Computed values

* Ca3EuSn8 in P-3m1: r2SCAN magnetic moment per atom 0.6 Bohr magnetons per atom
* Ti2CuGe in No. 123, +1% biaxial strain in the (001) plane, other dimensions held: HSE06 electronic DOS in a window of about ±0.2 eV centered on the Fermi energy 0.686 states/eV per atom, Fermi velocity averaged over the Fermi surface 3.389 10⁵ m/s, E(ε) − E(0) 2.798 meV per atom, average in-plane normal stress (+ tensile, − compressive) 2.851 GPa
* gallium oxide (Ga2O3) in No. 60, +2% uniaxial strain along [001]: HSE06 calculated minimum direct energy gap 4.317 eV, E(ε) − E(0) 3.250 meV per atom, longitudinal stress in uniaxial tension (+) or compression (−) 5.431 GPa; vs experimental value: unstrained Ga2O3 (β, C2/m): smallest direct gap 4.9 eV (ARPES)
* Nb2O2IBr3 in No. 1: LDA (remark: doubtful) formation energy from the elements -2.1 eV atom⁻¹
* TiGe3O8 in No. 12: HSE06+BSE ground-state direct-exciton binding energy 0.711 eV, 589 nm refractive index with excitonic contributions included 2.153
* In3BN2P2 in No. 156: r2SCAN+D3(BJ) electronic DOS in a window of about ±0.2 eV centered on the Fermi energy 0.088 states/eV per atom
* Ca3SbBr3 in No. 221: PBEsol formation energy from the elements -1.8 eV atom⁻¹
* ScRuGa in P-62m: PET-OMat-S (machine-learned potential) C44 60.06 GPa, ν_VRH 0.338, polycrystalline P-wave velocity 5.235 km/s, polycrystalline transverse sound velocity 2.590 km/s, Debye temperature from elastic constants 339.4 K
* ScRhAu2 in No. 123: LDA average volume per atom 16 Å³ per atom
* In2AlP2As in No. 8, at 0.5 GPa: HSE06 maximum first-shell In–neighbour separation r_max 2.658 Å, relative volume change -0.690 %
* InGaNBi in No. 156: AM05 formation energy from the elements 0.1 eV atom⁻¹
* Pb3GeO4 in I4mm: r2SCAN softest optical mode frequency at q = 0 (negative if unstable) -39.87 cm-1
* Ag2MgSiS3Se in Cm: HSE06 mean distance between the magnesium site and the 4 closest atoms 2.518 Å
* Zr3AuZn2 in No. 123: PBEsol unit-cell edge length a 3.235 Å, cell parameter along the c axis 10.50 Å, crystal density 9.085 g/cm3, mean nearest-neighbour distance 2.865 Å, mean separation ⟨d⟩ between gold and its 14 closest neighbors 3.115 Å
* Y5ScN4 in No. 12: PBEsol polycrystalline P-wave velocity 5.830 km/s, polycrystalline transverse sound velocity 3.236 km/s, Debye temperature from elastic constants 415.6 K
* Zn5NiO6 in No. 12, +3% shear strain between [100] and [010]: HSE06 maximum local spin moment 1.733 μB, E(ε) − E(0) 2.301 meV per atom, shearing stress 2.545 GPa
* V2In3 in C2/m: LDA electronic DOS in a window of about ±0.2 eV centered on the Fermi energy 0.634 states/eV per atom
* Mo2GaC in No. 12: HSE06 formation energy from the elements -0.1 eV atom⁻¹
* Sc2Te3 in C2/c, at 2 GPa: PET-OMAD-S (machine-learned potential) softest optical mode frequency at q = 0 (negative if unstable) 39.03 cm-1
* ordered W0.5Mo0.5Pt in No. 47: PBEsol K_0 316 GPa
* Ga in Cmcm, at 9 GPa: PET-OMat-S (machine-learned potential) (remark: doubtful: it relaxed to a cell whose proportions differ from the given one's by over 8%) average volume per atom 17 Å³ per atom; vs experimental value: Ga (Cmcm) at ambient pressure: volume 18.68 Å³/atom (257 K, diffraction)
* CaAu4P2 in R-3m: PBEsol calculated electronic band gap 0.0 eV
* CaZn2GaSi in No. 107: LDA softest optical mode frequency at q = 0 (negative if unstable) 83.59 cm-1
* Ba2Ga in I4/mcm: PET-MAD-S 1.6 (machine-learned potential) Hill-averaged shear modulus G_H 10.43 GPa, Hill-averaged Young's modulus 26.08 GPa, C11 31.87 GPa, C12 13.56 GPa, C13 7.76 GPa, C33 34.81 GPa